First-principles data

| Formula | Space group | Functional | Result | observed |
|---|---|---|---|---|
| O4 Pb1 Si1 | #82 | DFT-PBE | calculated Eg (direct) 2.388 eV | - |
| cesium hexachlorostannate(IV) | #225 | MACE-MPA-0+D3(BJ) (machine-learned potential) | V/N 31 Å3/atom | volume = 30.97 Å³/atom (diffraction) |